1. monoclinic Ga₃N₆Sc₂Y (No. 8): GGA-PBE theoretical band gap 1.0 eV
2. zinc-blende cadmium(II) sulfide (No. 216): MACE-MPA-0 (machine-learned potential) (remark: without LO-TO splitting) highest zone-center phonon 207 cm-1 [experiment: CdS (F-43m): highest zone-centre phonon = 246 cm⁻¹ (film, 4.1 nm, 100 K, in situ resonant Raman)]
3. paraelectric lithium metatantalate: r2SCAN+D3(BJ) theoretical band gap 3.8 eV [experiment: LiTaO3 (R3c): band gap = 4.7 eV]
4. Na5H7Se4O18 (P-1), +2.4% biaxial strain in the (010) plane: HSE06@PBE theoretical band gap 5.6 eV
5. trigonal CuInPd (No. 156): RPBE (remark: doubtful: it includes the strain energy of another functional's geometry) formation energy -0.2 eV/atom
6. trigonal CaMg₂Sb₂ (No. 164): SevenNet-l3i5 (machine-learned potential) lowest optical phonon at the zone centre (negative if imaginary) 64.82 cm⁻¹
7. Al2NAs (P3m1), on the lattice of Al2NP: GGA-PBE elastic constant C33 248.5 GPa, elastic constant C44 38.58 GPa, Poisson's ratio (Hill average) 0.348, longitudinal speed of sound in a polycrystal 6.885 km/s, transverse speed of sound in a polycrystal 3.323 km/s, elastic Debye temperature 448.4 K
8. cubic double perovskite MoO₆Sr₂Zn, [001] axis strained uniaxially by -1%: CHGNet 0.3.0+D3(BJ) (machine-learned potential) volume 13 Å³/atom [experiment: unstrained MoO6Sr2Zn (I4/m): volume = 12.46 Å³/atom (diffraction)]
9. L12 trinickel silicide: GGA-PBE lattice constant a 3.506 Å, density 7.865 g/cm³, mean distance to the nearest neighbour 2.479 Å [experiment: a = 3.506 Å, density = 7.91 g/cm³ (X-ray)]
10. rhombohedral CdCuO₂ (No. 160), [0001] axis strained uniaxially by +1%: LDA theoretical band gap 0.0 eV
11. monoclinic B₃Fe₄O₁₀Sb (No. 8): PBE+U lattice constant a 7.886 Å, lattice constant b 15.79 Å, lattice constant c 3.458 Å, β of the conventional cell 103.9 °
12. orthorhombic CoCsHfO₄ (No. 44): r²SCAN largest spin moment on one atom 2.910 μB
13. tetragonal GeO₈SiZn₄ (No. 82): MACE-MPA-0 (machine-learned potential) shear modulus (Hill average) 40.95 GPa, Young's modulus (Hill average) 110.5 GPa, elastic constant C11 152.7 GPa, elastic constant C12 105.3 GPa, elastic constant C13 106.1 GPa, elastic constant C33 164.1 GPa
14. orthorhombic Ge₂RbRu₂ (No. 70), -2% biaxial strain parallel to (100): PET-MAD-S 1.6 (machine-learned potential) energy relative to the unstrained cell 7.613 meV/atom, mean in-plane stress, positive in tension -2.812 GPa
15. orthorhombic PbSeSnTe (No. 31), under 6 GPa: TASK hole mass (harmonic mean over directions) 0.217 m_e
16. NbS2Br2, sheet: r²SCAN mean in-plane Young's modulus of the sheet 49.50 N/m
17. rhombohedral CSTl₂ (No. 166): GGA-PBE theoretical band gap 0.0 eV
18. orthorhombic AlAuMn₂ (No. 47), +0.75% biaxial strain parallel to (001): r²SCAN magnetic moment 1.8 μB/atom
19. alpha-caesium lead bromide: GGA-PBEsol (remark: without LO-TO splitting) highest zone-center phonon 92 cm-1
20. monoclinic Au₃PdSb (No. 10): GGA-PBEsol density 14.29 g/cm³, mean distance to the nearest neighbour 2.705 Å, lattice constant a 5.711 Å, lattice constant b 4.148 Å, lattice constant c 8.416 Å, β of the conventional cell 107.2 °
21. monoclinic AlGa₂InO₆ (No. 8), strained +0.75% in shear between [001] and [010]: GGA-PBE hole mass (harmonic mean over directions) 3.464 m_e, energy relative to the unstrained cell 0.080 meV/atom, shear stress 0.266 GPa
22. Y4P2O3 (P-6m2): r²SCAN density 4.688 g/cm³, mean distance to the nearest neighbour 2.424 Å, lattice constant a 7.175 Å, lattice constant c 3.700 Å, mean distance from the O site to its 4 nearest neighbours 2.379 Å
23. W2TeReO12 (Pmmm): PET-OMAD-S (machine-learned potential) lowest optical phonon at the zone centre (negative if imaginary) -210.8 cm⁻¹
24. Ga2AlN3 (P63mc): MACE-MPA-0 (machine-learned potential) formation energy -0.8 eV/atom